{"compound": "K2Fe2V4O13", "space_group": "C2/m", "method": "PBE+U", "V/N [Å³/atom]": 12.9}
{"compound": "zinc-blende InSb", "space_group": "F-43m", "method": "PET-MAD-S 1.6 (machine-learned potential)", "V/N [Å³/atom]": 35.0, "measured": "volume 34.12 Å³/atom (diffraction)"}
{"compound": "ordered Cd₀.₂₅Hg₀.₂₅Zn₀.₅S", "space_group": "Cm", "method": "Stillinger-Weber (force field)", "V/N [Å³/atom]": 22.2}
{"compound": "ordered KTa₀.₅Nb₀.₅S₃", "space_group": "Fm-3m", "method": "PET-MAD-S 1.6+D3(BJ) (machine-learned potential)", "V/N [Å³/atom]": 22.6}
{"compound": "TiO₂-II", "system": "+1.6% uniaxial strain along [001]", "method": "MACE-MPA-0 (machine-learned potential)", "V/N [Å³/atom]": 10.6, "measured": "unstrained TiO2 (P42/mnm): volume 10.41 Å³/atom (diffraction)"}
{"compound": "In4TeSe2S", "space_group": "P3m1", "method": "PBE+D3(BJ)", "V/N [Å³/atom]": 30.1}
{"compound": "MnCoPtNi5", "space_group": "Immm", "method": "PET-OMat-S (machine-learned potential)", "V/N [Å³/atom]": 11.8}
{"compound": "Se1 Sn4 Te4 Zn1", "space_group": "I4mm", "method": "PBE", "V/N [Å³/atom]": 30.4}
{"compound": "Ni1 Ru1", "space_group": "R-3m", "method": "SevenNet-0 (machine-learned potential)", "V/N [Å³/atom]": 12.6}
{"compound": "ordered In₀.₅Al₀.₅N", "space_group": "P3m1", "method": "PET-MAD-S 1.6 (machine-learned potential)", "V/N [Å³/atom]": 12.9}
{"compound": "ordered W₀.₅Mo₀.₅SSe", "space_group": "R3m", "system": "at 2 GPa", "method": "PBE+D3(BJ)", "V/N [Å³/atom]": 17.9}
{"compound": "GeSi2", "space_group": "P-3m1", "system": "-2.4% biaxial strain in the (0001) plane", "method": "PET-MAD-S 1.6 (machine-learned potential)", "V/N [Å³/atom]": 20.2}